Simulation summary

With DFT (r2SCAN), we obtain for monoclinic Ga2ZnMgBa [C2, No. 5] a theoretical density of 5.136 g/cm³, an average distance from each atom to its closest neighbor of 2.812 angstrom, a cell length a of 6.508 angstrom, a lattice constant b of 19.53 angstrom, a c of 6.462 angstrom and an interaxial angle β in the conventional cell of 120.0 °.

With DFT-PBEsol, we obtain for rhombohedral CrMgCl6 [R-3, No. 148] a theoretical density of 2.905 g/cm³, an average distance from each atom to its closest neighbor of 2.305 angstrom, a cell length a of 5.967 angstrom, a c of 16.07 angstrom and a mean Cl-site bond distance (CN = 2) of 2.388 angstrom.

With DFT (r2SCAN), we obtain for orthorhombic ZrLaNO2 [Pmma, No. 51] a theoretical density of 6.349 g/cm³, an average distance from each atom to its closest neighbor of 2.157 angstrom, a cell length a of 5.995 angstrom, a lattice constant b of 3.989 angstrom, a c of 6.041 angstrom and a mean Zr-site bond distance (CN = 6) of 2.106 angstrom.

Calculations on tetragonal NbZrCN [P4/mmm, No. 123] with DFT-PBEsol yield a theoretical density of 7.631 g/cm³, an average distance from each atom to its closest neighbor of 2.245 angstrom, a cell length a of 3.174 angstrom, a c of 4.538 angstrom and a mean Zr-site bond distance (CN = 6) of 2.253 angstrom.

With r2SCAN+D3(BJ), we obtain for C6H5NSe3 [P21/m] (at 1 GPa) a theoretical density of 2.586 g/cm³, an average distance from each atom to its closest neighbor of 1.297 angstrom and a mean radius of the first coordination shell around the selenium site of 1.875 angstrom.

With DFT-PBEsol, we obtain for cubic ZnCoPtTa [F-43m, No. 216] (remark: not the ground state) a theoretical density of 14.68 g/cm³, an average distance from each atom to its closest neighbor of 2.639 angstrom, a cell length a of 6.095 angstrom and a mean Pt-site bond distance (CN = 8) of 2.639 angstrom.

Calculations on InCl [Fm-3m] with hybrid DFT (HSE06) yield a theoretical density of 3.694 g/cm³, an average distance from each atom to its closest neighbor of 3.232 angstrom, a cell length a of 6.465 angstrom and a mean Cl-site bond distance (CN = 6) of 3.232 angstrom. Measurements on InCl (phase not stated) find a density of 4.19 g/cm³ (cubic).

Calculations on NiVGe [I4/mmm] with DFT (r2SCAN) yield a theoretical density of 7.650 g/cm³, an average distance from each atom to its closest neighbor of 2.432 angstrom, a cell length a of 3.534 angstrom, a c of 12.67 angstrom and a mean Ni-site bond distance (CN = 5) of 2.479 angstrom.

With DFT (r2SCAN), we obtain for tetragonal Mg3Cr [I4/mmm, No. 139] a theoretical density of 2.510 g/cm³, an average distance from each atom to its closest neighbor of 3.042 angstrom, a cell length a of 4.431 angstrom, a c of 16.84 angstrom and a mean Mg-site bond distance (CN = 12) of 3.081 angstrom.

With DFT (r2SCAN), we obtain for orthorhombic Bi4Cd2CaBa [Imma, No. 74] a theoretical density of 7.950 g/cm³, an average distance from each atom to its closest neighbor of 3.177 angstrom, a cell length a of 6.575 angstrom, a lattice constant b of 6.636 angstrom, a c of 23.71 angstrom and a mean Cd-site bond distance (CN = 8) of 3.175 angstrom.

Calculations on rhombohedral SbAlO3 [R3m, No. 160] with hybrid DFT (HSE06) yield a theoretical density of 5.754 g/cm³, an average distance from each atom to its closest neighbor of 1.886 angstrom, a cell length a of 5.383 angstrom, a c of 6.787 angstrom and a mean Sb-site bond distance (CN = 3) of 2.049 angstrom.

With hybrid DFT (HSE06), we obtain for orthorhombic CdZn2Te3 [Cmc21, No. 36] a theoretical density of 5.591 g/cm³, an average distance from each atom to its closest neighbor of 2.692 angstrom, a cell length a of 13.30 angstrom, a lattice constant b of 7.683 angstrom, a c of 7.276 angstrom and a mean Te-site bond distance (CN = 4) of 2.723 angstrom.

Calculations on rhombohedral GaAg3Ca2 [R-3m, No. 166] with DFT (r2SCAN) yield a theoretical density of 6.122 g/cm³, an average distance from each atom to its closest neighbor of 2.961 angstrom, a cell length a of 5.712 angstrom, a c of 13.64 angstrom and a mean Ag-site bond distance (CN = 12) of 3.077 angstrom.

With DFT-PBEsol, we obtain for orthorhombic NiCr5 [Cmmm, No. 65] (remark: doubtful) a theoretical density of 7.877 g/cm³, an average distance from each atom to its closest neighbor of 2.422 angstrom, a cell length a of 3.951 angstrom, a lattice constant b of 11.83 angstrom, a c of 2.874 angstrom and a mean Ni-site bond distance (CN = 14) of 2.604 angstrom.

Calculations on triclinic Ni2BrCl3 [P-1, No. 2] (P-1 ordering, 43% unlike pairs) with r2SCAN+rVV10 yield a theoretical density of 3.976 g/cm³, an average distance from each atom to its closest neighbor of 2.212 angstrom, a cell length a of 6.661 angstrom, a lattice constant b of 6.759 angstrom and a c of 7.117 angstrom.

Calculations on triclinic cadmium diarsenate [P-1, No. 2] with DFT (r2SCAN) yield a theoretical density of 5.295 g/cm³, an average distance from each atom to its closest neighbor of 1.790 angstrom, a cell length a of 4.893 angstrom, a lattice constant b of 5.735 angstrom, a c of 11.45 angstrom and a mean radius of the first coordination shell around the cadmium site of 2.293 angstrom.

Calculations on cubic PbAuSb [F-43m, No. 216] with DFT (r2SCAN) yield a theoretical density of 10.60 g/cm³, an average distance from each atom to its closest neighbor of 2.991 angstrom, a cell length a of 6.908 angstrom and a mean Pb-site bond distance (CN = 4) of 2.991 angstrom.

With DFT (r2SCAN), we obtain for rhombohedral CuAu2Sb4 [R-3m, No. 166] a theoretical density of 9.492 g/cm³, an average distance from each atom to its closest neighbor of 2.764 angstrom, a cell length a of 4.182 angstrom, a c of 32.73 angstrom and a mean radius of the first coordination shell around the antimony site of 3.180 angstrom.

With DFT (r2SCAN), we obtain for rhombohedral Al4AgCo2Ir [R-3m, No. 166] (remark: doubtful: the cells may be in different spin or electronic states, so their differences needn't come from the stated change) a theoretical density of 8.379 g/cm³, an average distance from each atom to its closest neighbor of 2.507 angstrom, a cell length a of 4.182 angstrom, a c of 20.64 angstrom and a mean Ag-site bond distance (CN = 8) of 2.598 angstrom.

With hybrid DFT (HSE06), we obtain for Ca3PClBr2 [P4/mmm] a theoretical density of 2.911 g/cm³, an average distance from each atom to its closest neighbor of 2.893 angstrom, a cell length a of 5.786 angstrom, a c of 5.904 angstrom and a mean P-site bond distance (CN = 6) of 2.913 angstrom.

With DFT-PBEsol, we obtain for NaYO2 [R-3m] a theoretical density of 4.372 g/cm³, an average distance from each atom to its closest neighbor of 2.336 angstrom, a cell length a of 3.387 angstrom, a c of 16.51 angstrom and a mean Y-site bond distance (CN = 6) of 2.275 angstrom. In experiments on it, a = 3.405, c = 16.601 Å (powder XRD).

With DFT (r2SCAN), we obtain for Pb2YFe3O8 [P4/mmm] a theoretical density of 7.489 g/cm³, an average distance from each atom to its closest neighbor of 2.072 angstrom, a cell length a of 3.861 angstrom, a c of 11.88 angstrom and a mean Pb-site bond distance (CN = 12) of 2.904 angstrom.

With DFT-PBEsol, we obtain for orthorhombic Al3Cu2PtCo2 [Pmm2, No. 25] a theoretical density of 8.870 g/cm³, an average distance from each atom to its closest neighbor of 2.463 angstrom, a cell length a of 2.844 angstrom, a lattice constant b of 4.069 angstrom, a c of 8.427 angstrom and a mean Cu-site bond distance (CN = 12) of 2.610 angstrom.

Calculations on In3Al3N5Sb [P3m1] with DFT (r2SCAN) yield a theoretical density of 5.546 g/cm³, an average distance from each atom to its closest neighbor of 2.051 angstrom, a cell length a of 3.248 angstrom, a c of 20.23 angstrom and a mean N-site bond distance (CN = 4) of 2.022 angstrom.